Calculated properties

Q: What does PET-OMat-S (machine-learned potential) give for Sn2Cu (Fm-3m)?
A: The cell volume per atom is 22.9 Å3/atom.

Q: What does r²SCAN give for PtSe (P42/mmc)?
A: The cell volume per atom is 21.7 Å3/atom.

Q: What does MS0 give for Hg2Mg2Ca (I4/mmm)?
A: The cell volume per atom is 24.6 Å3/atom.

Q: What does PET-MAD-S 1.6 (machine-learned potential) give for Zn6SSe4Te (P3m1)?
A: The cell volume per atom is 23.1 Å3/atom.

Task: estimate the HSE06 result for InAl4NAs4 (Imm2).
Answer: cell volume per atom 20.5 Å3/atom

Task: estimate the PBEsol result for Sr2BN2Cl (R-3m).
Answer: cell volume per atom 20.1 Å3/atom
In the lab, Sr2BN2Cl (Pnma) shows a volume of 19.73 Å³/atom (diffraction).

Task: estimate the HSE06 result for InRuSc2 (P4/mmm) (external pressure of 4.5 GPa).
Answer: cell volume per atom 18.5 Å3/atom
When InRuSc2 (P4/mmm) at ambient pressure is measured, the volume is 19.23 Å³/atom (293 K, diffraction).

Q: What does HSE12 give for ordered Mg0.75Hg0.25Se0.5Te0.5 (P3m1)?
A: The cell volume per atom is 30.3 Å3/atom.

Q: What does MACE-MPA-0+D3(BJ) (machine-learned potential) give for Sr2TeBr2 (R-3m) (+0.75% uniaxial strain along [0001])?
A: The cell volume per atom is 36.6 Å3/atom.

Q: What does vdW-DF2 give for Nb2GaC (R-3m)?
A: The cell volume per atom is 15.7 Å3/atom.

Task: estimate the WC result for InAgLaMg (F-43m).
Answer: cell volume per atom 24.2 Å3/atom

Q: What does HSE06 give for diiron phosphide (I4/mcm) (remark: doubtful)?
A: The cell volume per atom is 12.6 Å3/atom.
In experiments on Fe2P (P-62m), the volume is 10.77 Å³/atom (diffraction).

Task: estimate the r2SCAN+SOC result for AlMgBa (I4/mmm) (+2% uniaxial deformation along [110]).
Answer: cell volume per atom 32.4 Å3/atom

Task: estimate the LDA result for Al2TiMg5 (C222).
Answer: cell volume per atom 18.9 Å3/atom

Q: What does MS-PBEl give for Al4CO4 (Cmc21) (+0.5% biaxial strain in the (001) plane)?
A: The cell volume per atom is 12.7 Å3/atom.
Experiment gives unstrained Al4CO4 (Cmc21) a volume of 12.46 Å³/atom (diffraction).

Task: estimate the r2SCAN+rVV10+SOC result for ordered In0.5Ga0.5P0.25As0.75 (P3m1) (+2.4% uniaxial deformation along [0001]).
Answer: cell volume per atom 25.0 Å3/atom